Calculated properties

1. CuSc2O4 (P21/m): r2SCAN meta-GGA average volume per atom 11.8 Å³ per atom
2. Ga2TaO5 (No. 1): r2SCAN meta-GGA calculated minimum direct band gap 3.22 eV
3. AgGaS2 (I4/mcm), (111) surface: r2SCAN meta-GGA (remark: perhaps lowered by a distortion) γ_surf 0.24 J m-2
4. SiO2 (No. 152): HSE06 hybrid DFT calculated minimum direct band gap 8.15 eV [observed: SiO2 (P42/mnm): optical gap 8.75 eV (single crystal, 290 K, optical absorption threshold)]
5. CoMnO2(BO3) (No. 14): r²SCAN+U average volume per atom 8.7 Å³ per atom
6. Pt3Ge2 (No. 63): r2SCAN meta-GGA magnetic moment per atom 0.00 μB/atom
7. LaCo2AlO5 (P21/c): r²SCAN+U calculated band gap 2.28 eV
8. high-temperature V3O5 (No. 15): r²SCAN+U density 4.72 g/cm^3, E_compound − E_competing phases 21 meV atom⁻¹, electronic density of states at the Fermi level N(EF) 0.12 per eV per atom [observed: V3O5 (low-temperature phase, P2/c): density 4.72 g/cm³ (298 K, calculated from X-ray cell)]
9. Ni2Pd13 (No. 2): r2SCAN meta-GGA bulk modulus 181 GPa
10. NiMnTi2N4 (No. 11): r2SCAN meta-GGA average volume per atom 10.8 Å³ per atom
11. YScMnNiIr (No. 8): r2SCAN meta-GGA average volume per atom 18.3 Å³ per atom
12. YGa3O6 (No. 14): r2SCAN meta-GGA density 5.48 g/cm^3, E_compound − E_competing phases 70 meV atom⁻¹, E_coh 5.47 eV per atom